First-principles data

Compound  Space group  System  Method  Volume [Å³ per atom]  expt.
WGeSi  I4mm, #107  under 12 GPa pressure  PBEsol  13.4  -
Ta2VMn  P2/m  -  MACE-MPA-0 (machine-learned potential)  15.3  -
SnPbS2  P4/mmm  -  PBEsol  24.7  -
Nb₃WO₈  Cmmm, #65  (010)-plane biaxial strain: +2%  PET-OMat-S (machine-learned potential)  12.8  -
rutile GeO₂  -  -  CHGNet 0.3.0 (machine-learned potential)  9.7  volume 9.22 Å³/atom (diffraction)
Y3InN4  R-3m  -2.4% uniaxial strain along [0001]  LDA  13.4  -
In2TeSe  R3m  at 2 GPa  r2SCAN+D3(BJ)  30.5  -
Pb2TiSnO6  P4/mmm  -  PBEsol  12.8  -
Ba₃Al₂Si₂  Immm, #71  (100)-plane biaxial strain: +1.5%  PBEsol  31.2  unstrained Ba3Al2Si2 (Immm): volume 29.86 Å³/atom (diffraction)
Ni₂CuSn  F4̄3m, #216  -  r²SCAN  13.1  Ni2CuSn (Fm-3m): volume 13.05 Å³/atom (diffraction)
ordered Al₀.₅Ga₀.₅BP₂  P4̄2m, #111  -  PBEsol  15.6  -
rock-salt SnS  Fm3̄m, #225  -  PBEsol  23.6  volume 24.39 Å³/atom (diffraction)
Ag  -  -  r²SCAN  17.3  volume 17.06 Å³/atom (diffraction)
NbMo₂N₃  P3̄m1, #164  -  LDA  10.0  -
Bi₄Ti₃O₁₂  C2/m, #12  under 12 GPa pressure  PET-MAD-S 1.6 (machine-learned potential)  11.7  Bi4Ti3O12 (Fmmm) at ambient pressure: volume 12.97 Å³/atom (diffraction)
PbZrSe₃  P4mm, #99  -  MACE-MPA-0 (machine-learned potential)  31.8  -
GaN  -  ε_[11̄00] = +1%, uniaxial  GFN1-xTB (tight binding)  13.0  unstrained GaN (P63mc): volume 11.52 Å³/atom (diffraction)
In₂HfTaSi₂  P3̄m1, #164  -  PBE  18.7  -
KScTi₂O₆  P4/mmm, #123  -  LDA  10.8  -
In₅AlAs₆  P4̄m2, #115  under 6 GPa pressure  AM05  25.5  -
WReSnSe₆  Cm, #8  (001)-plane biaxial strain: -1%  PBE+D3(BJ)  21.1  -
Pb₂ScTaO₆  P4/mmm, #123  -  MACE-MPA-0 (machine-learned potential)  13.8  -
Ge₂SnTiO₆  P4mm, #99  -  PBEsol  12.8  -
NaZrS₂  R3m, #160  -  LDA  19.0  -